DFT results

compound & space group & system & method & remark & EA [eV] & lab value \\
\hline
AlPN$_{2}$ & - & sheet & GGA-PBEsol & - & 4.5 & - \\
4H-Ge & P6$_{3}$/mmc, hexagonal & (10$\bar{1}$0) surface, 10.4 Å film with H-terminated surfaces & GGA-PBEsol & - & 3.7 & - \\
GeSnSTe & R3m, rhombohedral & (11$\bar{2}$0) surface, thickness t = 6.3 Å & HSE06@PBE & - & 4.0 & - \\
orthorhombic GeS & Pnma & sheet, 5 layers & rev-vdW-DF2 & - & 3.8 & GeS (Pnma): electron affinity 4.11 eV (photoemission ionisation energy minus band gap) \\
Ta2O5 & Cmmm & (010) surface, 6.6 Å film & PBE0@PBE & - & 2.8 & Ta2O5 (phase not stated): electron affinity 3.2 eV \\
YSc4N5 & I4/m & (001) surface, 6.8 Å film & GGA-PBEsol & - & 3.3 & - \\
WMoTe4 & - & sheet & r²SCAN & - & 3.6 & - \\
MoW$_{2}$Te$_{3}$SSe$_{2}$ & - & sheet & HSE06@PBE & doubtful & 3.2 & - \\
AgO$_{4}$I & I$\bar{4}$2m, tetragonal & (110) surface, thickness t = 3.7 Å & HSE06@PBE & - & 5.5 & - \\
Ga$_{2}$SeS & R3m, rhombohedral & sheet, 3L & r2SCAN+D3(BJ) & doubtful & 4.3 & - \\
Sc2Se3 & Pnma & (010) surface, 7.6 Å film & r²SCAN & - & 4.6 & - \\
Al$_{2}$GaP$_{2}$N & Imm2, orthorhombic & (100) surface, thickness t = 3.6 Å & PBE0@PBE & - & 3.4 & - \\
In$_{6}$AsP$_{2}$Sb$_{3}$ & P31m, trigonal & (10$\bar{1}$0) surface, thickness t = 6.7 Å & r2SCAN+D4 & - & 4.2 & - \\
α-quartz GeO2 & P3121 & (0001) surface, 11.5 Å film & GGA-PBE & - & 5.0 & - \\
2H-SiC & - & (10$\bar{1}$0) surface, 5.4 Å film with H-terminated surfaces & r2SCAN+rVV10 & - & 1.4 & - \\
Sn2Ge2Te3Se & - & sheet & r²SCAN & doubtful & 3.1 & - \\
sinoite (Si$_{2}$N$_{2}$O) & - & (110) surface, thickness t = 18.9 Å & HSE06@PBE & - & 2.5 & - \\
B$_{3}$AlP$_{2}$As$_{2}$ & Cm, monoclinic & (010) surface, thickness t = 6.8 Å & HSE06+D3(BJ) & - & 4.6 & - \\
Bi$_{2}$Se$_{3}$ & Pnma, orthorhombic & (100) surface, thickness t = 17.5 Å & PBEsol+D3 & - & 4.4 & - \\
BN & - & sheet & r²SCAN & - & 0.8 & - \\
ScGe2SbSe5 & P3m1 & sheet, 1 layer & rev-vdW-DF2 & doubtful & 4.3 & - \\
ZnCdMgO$_{3}$ & P3m1, trigonal & (11$\bar{2}$0) surface, thickness t = 8.4 Å & vdW-DF-C09 & - & 4.2 & - \\
PtSnSe$_{4}$ & P2/m, monoclinic & sheet, 2L & rev-vdW-DF2 & - & 4.8 & - \\
Cd$_{2}$CaAs$_{2}$ & P$\bar{3}$m1, trigonal & (11$\bar{2}$0) surface, thickness t = 6.7 Å & MS2 & - & 4.1 & - \\
Bi2Sb2Se3Te3 & - & sheet & GGA-PBE & - & 4.9 & - \\
TiZrO$_{4}$ & C2/m, monoclinic & (110) surface, thickness t = 10.9 Å & PW91 & - & 3.9 & - \\
BiNaSeTe & R3m, rhombohedral & (11$\bar{2}$0) surface, thickness t = 4.4 Å & HSE & - & 2.9 & - \\
HfSSe & P3m1, trigonal & sheet, 1-layer & DFT-LDA & doubtful & 5.3 & - \\
Sn$_{3}$PbO$_{8}$ & Cmmm, orthorhombic & (010) surface, thickness t = 10.3 Å & PBE+D3(BJ) & - & 6.8 & - \\
2H-WSSe & P6$_{3}$mc, hexagonal & sheet, 3L & HSE06@PBE & doubtful & 5.0 & - \\
Al$_{2}$PAs & R3m, rhombohedral & (11$\bar{2}$0) surface, thickness t = 7.9 Å & GGA-PBE & - & 4.4 & - \\
Pt$_{2}$S$_{2}$SeTe & P3m1, trigonal & sheet, 1-layer & GGA-PBE & doubtful & 5.1 & - \\